{"compound": "YZnNiGe2", "space_group": "F222", "method": "HSE06", "theoretical energy band gap [eV]": 0.00}
{"compound": "TiIrCo2", "space_group": "P4/mmm", "system": "on the lattice of TiIrPt2", "method": "PBEsol", "theoretical energy band gap [eV]": 0.00}
{"compound": "Mg2CdO3", "space_group": "Pmmm", "method": "PBEsol", "theoretical energy band gap [eV]": 1.13}
{"compound": "ordered Sc3Pt2Al0.5Ga0.5", "space_group": "C2/m", "method": "SOGGA", "theoretical energy band gap [eV]": 0.00}
{"compound": "Sc3AgAl2", "space_group": "P4/mmm", "method": "HSE06", "theoretical energy band gap [eV]": 0.00}
{"compound": "MgHgZnTe3", "space_group": "P2", "method": "HSE06", "theoretical energy band gap [eV]": 0.82}
{"compound": "Ruddlesden-Popper distrontium titanate", "space_group": "I4/mmm", "system": "under +1.2% shear between [110] and [001]", "lab value": "Sr2TiO4 (I4/mmm): optical gap 3.46 eV (from a Tauc plot for an indirect gap, at an unstated temperature, by diffuse reflectance, on a powder)", "method": "vdW-DF-cx", "theoretical energy band gap [eV]": 1.99}
{"compound": "ε-molybdic anhydride", "system": "(001)-plane biaxial strain: +3%", "lab value": "unstrained MoO3 (Pnma): band gap 2.9 eV", "method": "GLLB-SC", "theoretical energy band gap [eV]": 4.15}
{"compound": "Mg3In2O6", "space_group": "R3m", "method": "PBEsol+D3", "theoretical energy band gap [eV]": 1.23}
{"compound": "TaB", "space_group": "Cmcm", "system": "+3% shear strain between [100] and [010]", "lab value": "unstrained TaB (Cmcm): band gap 0 eV (a metal, no gap)", "method": "HSE06", "theoretical energy band gap [eV]": 0.00}
{"compound": "ordered Al0.5Ga0.5P0.5Sb0.5", "space_group": "Pmc2_1", "method": "HSE06", "theoretical energy band gap [eV]": 0.93}
{"compound": "Hf2SnSe6", "space_group": "P-3m1", "method": "r²SCAN+rVV10+SOC", "theoretical energy band gap [eV]": 0.55}
{"compound": "zinc-blende magnesium telluride", "lab value": "band gap 3.6 eV", "method": "HSE06", "theoretical energy band gap [eV]": 3.25}
{"compound": "Mn2CoSn", "space_group": "F-43m", "system": "-2.4% uniaxial strain along [111]", "method": "r2SCAN", "theoretical energy band gap [eV]": 0.00}
{"compound": "ordered Sn0.5Ge0.5Se0.5Te0.5", "space_group": "P4mm", "system": "at 4.5 GPa", "method": "PBEsol", "theoretical energy band gap [eV]": 0.00}
{"compound": "gold (Au)", "system": "+1.5% uniaxial deformation along [111]", "lab value": "unstrained Au (Fm-3m): band gap 0 eV (a metal, no gap)", "method": "LDA", "theoretical energy band gap [eV]": 0.00}
{"compound": "AgInZrSe3", "space_group": "P2_1/m", "method": "PBEsol", "theoretical energy band gap [eV]": 0.16}
{"compound": "LaLu3N2Se2F2", "space_group": "Cm", "system": "(010)-plane biaxial strain: -0.5%", "method": "HSE06", "theoretical energy band gap [eV]": 2.54}
{"compound": "Ag2BiGaS4", "space_group": "I-4", "system": "at the lattice parameters of Ag2BiGaSe4", "method": "HSE06", "theoretical energy band gap [eV]": 2.24}
{"compound": "FrLiHgS2", "space_group": "I-4m2", "method": "r2SCAN", "theoretical energy band gap [eV]": 1.52}
{"compound": "B2AsSb", "space_group": "P-4m2", "method": "HSE06", "theoretical energy band gap [eV]": 1.43}
{"compound": "ZnCd2S3", "space_group": "P-3m1", "method": "N12-SX", "theoretical energy band gap [eV]": 0.92}
{"compound": "In2Ga2NSb3", "space_group": "P3m1", "system": "at the lattice parameters of In2Al2NSb3", "method": "SCAN+rVV10", "theoretical energy band gap [eV]": 0.00}
{"compound": "zinc-blende ZnS", "lab value": "band gap 3.68 eV (cubic, 298 K)", "method": "HISS", "theoretical energy band gap [eV]": 3.92}